Calculated properties

formula, symmetry, case, experiment, method, remark, result
WHfO₅, I4mm, -, -, HSE06@PBE, -, calculated band gap 3.3 eV
cubic perovskite lead metastannate, Pm3̄m, -, PbSnO3 (Fd-3m): volume = 15.39 Å³/atom (diffraction), DFT (PBEsol), -, volume 13 Å³ per atom
Zn₂Mg₅O₇, I4/mmm, -2.4% axial strain in the [001] direction, -, DFT (PBE), -, "hole mass (harmonic mean over directions) 0.901 m_e; energy relative to the unstrained cell 3.932 meV/atom; uniaxial stress, positive in tension -5.417 GPa"
AlIn₂P₃, P3m1, -, -, DFT (PBE), -, elastic constant C33 130.8 GPa; elastic constant C44 31.02 GPa; Poisson's ratio (Hill average) 0.273; Vickers hardness (empirical estimate) 5.341 GPa; longitudinal speed of sound in a polycrystal 5.357 km/s; transverse speed of sound in a polycrystal 2.991 km/s
AlGaInSb₃, Imm2, -1% (100) biaxial strain, -, PET-OMat-S (machine-learned potential), without LO-TO splitting, highest zone-center phonon 310 cm⁻¹
Sn₃Zn₂O₈, P6₃mc, "under biaxial strain of -3% in the (0001) plane, other dimensions fixed", -, HSE06@PBE, -, calculated band gap 3.7 eV
ordered W₀.₇₅Mo₀.₂₅SSe, Pmm2, +1% (010) biaxial strain, -, HSE06@PBE, -, calculated band gap 1.1 eV
ordered Cd₀.₅Zn₀.₅Te, P3m1, +1% (0001) biaxial strain, -, GLLB-SC, -, calculated band gap 1.3 eV
CuAu-ordered Al₀.₅Ga₀.₅N, -, -, -, DFT (PBEsol), without LO-TO splitting, highest zone-center phonon 686 cm⁻¹
AgLiTa2S6, Cmmm, at 1.5 GPa, -, DFT (PBEsol), -, volume 19 Å³ per atom
PtTiS₄, P2/m, in the HfPtS₄ lattice, -, PBE0, -, calculated band gap 1.8 eV
yttrium orthotantalate (YTaO₄), P4̄m2, P = 4 GPa, YTaO4 (phase not stated) at ambient pressure: optical gap = 5.0 eV (luminescence excitation spectrum), PBE0@PBE, -, calculated band gap 5.0 eV
ordered Ge₀.₅Si₀.₅C, P6̄m2, +0.5% axial strain in the [0001] direction, -, PBE+D3(BJ), without LO-TO splitting, highest zone-center phonon 920 cm⁻¹
ordered CuSn₀.₅Ge₀.₅O₃, R3, -, -, r2SCAN meta-GGA, -, magnetic moment 0.2 μB per atom
VSiC₂, P3m1, in the NbSiC₂ lattice, -, r2SCAN meta-GGA, -, density of states within about 0.4 eV of the Fermi level 0.399 states/eV per atom; spin polarisation near the Fermi level 77.53 %; largest spin moment on one atom 0.874 μB
manganese(IV) oxide (MnO₂), Pnnm, -, "MnO2 (pyrolusite, P42/mnm): band gap = 0.25 eV", DFT-LDA, not the ground state; doubtful: the gap is so narrow that the bands may be crossed or inverted, calculated band gap 0.0 eV
Au₃Ag₂Pt, P4mm, -, -, DFT (PBE), doubtful: it includes the strain energy of another functional's geometry, formation energy 0.0 eV per atom
WTaS₄, P6̄m2, -, -, DFT-LDA, -, calculated band gap 0.0 eV
ordered Sr₀.₅Ba₀.₅F₂, P4/mmm, -, -, DFT (PBE), -, formation energy -3.9 eV per atom
cadmium(II) sulfide (CdS), P6₃mc, -, CdS (F-43m): volume = 24.81 Å³/atom (diffraction), DFT (PBEsol), -, volume 25 Å³ per atom
Ag₂Sc, I4/mmm, -, melting point = 1428 K, DFT (PBEsol), -, density of states within about 0.2 eV of the Fermi level 0.394 states/eV per atom; mean Fermi velocity 5.190 10⁵ m/s; melting point 1476 K
B1 lithium chloride, -, -1% (001) biaxial strain, unstrained LiCl (Fm-3m): volume = 17.00 Å³/atom (diffraction), DFT (PBE), -, volume 17 Å³ per atom
ordered Hf₀.₅Zr₀.₅TaS₄, P2/m, -, -, PBE+D3(BJ), -, calculated band gap 0.0 eV
ordered Sc₀.₂₅In₀.₅Ga₀.₂₅N, P3m1, P = 2.5 GPa, -, HSE06 hybrid DFT, -, calculated smallest direct gap 1.903 eV
Au₂Li, P3̄m1, -, -, DFT (PBE), -, formation energy -0.3 eV per atom
ordered Sc₀.₅Al₀.₅N, P3m1, -, -, r2SCAN meta-GGA, -, calculated band gap 3.6 eV
Mo₇NbN₈, P3m1, -3% axial strain in the [0001] direction, -, SevenNet-l3i5 (machine-learned potential), -, volume 10 Å³ per atom
LiSbTi₂S₆, R3, -, -, DFT (PBE), -, volume 20 Å³ per atom
WMoTi₂CN, Imm2, +0.5% (001) biaxial strain, -, DFT (PBE), -, "density of states within about 0.2 eV of the Fermi level 0.828 states/eV per atom; energy relative to the unstrained cell 0.914 meV/atom; mean in-plane stress, positive in tension 2.318 GPa"
W2MoO9, Cmmm, -, -, PET-MAD-S 1.6 (machine-learned potential), -, bulk modulus 167 GPa
TaSiC₂, P6₃mc, -1.5% axial strain in the [11̄00] direction, -, PET-OMAD-S (machine-learned potential), -, volume 12 Å³ per atom
NiPd₅Ge₃, Amm2, -, -, r2SCAN meta-GGA, -, formation energy -0.5 eV per atom